Calculated properties

| formula | space group | case | theory | result | expt. |
|---|---|---|---|---|---|
| cubic Sr$_2$Ge | Fm$\bar{3}$m, cubic | - | r²SCAN | formation energy -0.65 eV per atom | - |
| Cu3SiO4 | C2 | - | HSE | largest local moment 0.70 μB; saturation magnetic polarisation J$_s$ 0.00 T; energy of the lowest non-ferromagnetic order relative to the ferromagnetic state -2 meV per magnetic atom | - |
| Hf2Al4C5 | R-3m | - | r²SCAN | bulk modulus B$_0$ 198 GPa | - |
| SmCrO3 | Pnma | - | r2SCAN+U | shear modulus G 102 GPa; Young's modulus of elasticity 261 GPa | - |
| alpha-V$_2$CuO$_6$ | - | - | r2SCAN+U+rVV10 | E(lowest collinear) − E(spin spiral) 0.0 meV per magnetic atom; relative reduction in the energy cost of a spin twist due to competing magnetic couplings 25 %; angular deviation δθ from collinearity for the nearest twisted spin pair in the magnetic spiral 0.00 degrees; twist rate of the spin spiral 0 ° per nm | - |
| orthorhombic MoNbO$_4$ | Cmmm, orthorhombic | - | PBEsol+DMFT at 600 K | minimum of the magnetic-ion character at the VBM and at the CBM (DMFT, 0 if gapless or if the gap is set by a wide band) 11 % | - |
| fcc Fe$_{23}$B$_6$ | - | - | r2SCAN+DMFT at 600 K with a fixed double counting | minimum of the magnetic-ion character at the VBM and at the CBM (DMFT, 0 if gapless or if the gap is set by a wide band) 0.00 %; average long-lived magnetic moment of the Fe atoms from DMFT 1.05 μB | - |
| Mn2Ge | P63/mmc | (0001) surface | r²SCAN | specific surface energy 1.25 J/m2 | - |
| cubic Mo$_3$TiN$_4$ | Pm$\bar{3}$m, cubic | - | r²SCAN | formation energy -0.58 eV per atom | - |
| orthorhombic SnZrTe$_4$ | Cmc2$_1$, orthorhombic | - | r2SCAN+rVV10 | average volume per atom 32.0 Å³/atom | - |
| orthorhombic InBiS$_2$ | Cmcm, orthorhombic | (010) face | r²SCAN | specific surface energy 0.16 J/m2 | - |
| trigonal Y$_6$CaSi$_2$S$_{14}$ | P3, trigonal | - | r²SCAN | shear modulus G 38 GPa; Young's modulus of elasticity 97 GPa | - |
| chalcopyrite CdGeP$_2$ | I$\bar{4}$2d, tetragonal | - | r²SCAN | average volume per atom 22.4 Å³/atom | volume 22.15 Å³/atom (diffraction) |
| orthorhombic V$_3$KO$_7$ | Pmmn, orthorhombic | - | r2SCAN+U | formation energy -2.42 eV per atom | - |
| orthorhombic Al$_3$CoY$_3$ | Cmcm, orthorhombic | - | r²SCAN | shear modulus G 44 GPa; Young's modulus of elasticity 109 GPa | - |
| orthorhombic Pd$_3$B | Pnma, orthorhombic | - | anisotropic Eliashberg theory in r2SCAN | r2SCAN superconducting critical temperature from the anisotropic Eliashberg equations 0.0 K | - |
| pyrochlore V$_2$Dy$_2$O$_7$ | - | - | r²SCAN | bulk modulus B$_0$ 216 GPa | - |
| cubic LaNa$_3$O$_3$ | Pm$\bar{3}$m, cubic | - | r²SCAN | density ρ 3.69 g/cm3; decomposition energy ΔE$_d$ (compound minus competing phases) 25 meV per atom; energy of cohesion 4.45 eV per atom | - |
| orthorhombic Co$_2$LaH$_6$ | Cmmm, orthorhombic | - | r²SCAN | bulk modulus B$_0$ 97 GPa | - |
| LiLa2FeO6 | R-3 | - | r2SCAN+U | average discharge voltage to a 1.5 V cutoff vs. Li metal 2.68 V; Li storage capacity down to 1.5 V 123 mAh/g; ΔV/V (Li half-cell, discharged to 1.5 V) 22 %; theoretical Fe redox share of the capacity, assuming full reduction 100 % | - |
| tetragonal HfCrF$_6$ | I4/mmm, tetragonal | - | spin-polarised G0W0 from HSE06 (with r2SCAN+U's spin-orbit coupling added) | conduction band edge spin splitting (HSE06+G0W0 with SOC) 0.00 eV; SOC-corrected G₀W₀ bandgap (HSE06 starting point) 6.42 eV; onset of unoccupied d states measured from E$_C$ (G0W0+SOC, HSE06 starting point) 0.45 eV | - |
| Hf6C5O | C2/m | - | r²SCAN | bulk modulus B$_0$ 242 GPa | - |
| trigonal SrNa$_2$O$_2$ | P$\bar{3}$m1, trigonal | - | r²SCAN | formation energy -1.98 eV per atom | - |
| cubic Al$_5$AgS$_8$ | F$\bar{4}$3m, cubic | - | HSE06 with spin-orbit coupling | theoretical band gap 2.38 eV | - |